DFT (PBE) run on Ca3Fe2Zn2P4 (calcium iron zinc phosphide) (C2/m, no. 12) finished: V/N = 19.0 Å³/atom
DFT (PBEsol) run on YCuOS (Pmm2, no. 25), under 20 GPa pressure finished: V/N = 14.3 Å³/atom
DFT (PBE) run on Fe (I4/mmm), +0.8% biaxial strain in the (001) plane finished: V/N = 10.9 Å³/atom; vs lab value: unstrained Fe (Im-3m): volume 11.77 Å³/atom (300 K, diffraction)
DFT (PBE) run on CoNi3Si8 (cobalt nickel silicide) (P4/mmm, no. 123), (001) biaxial strain, ε = +1% finished: V/N = 13.3 Å³/atom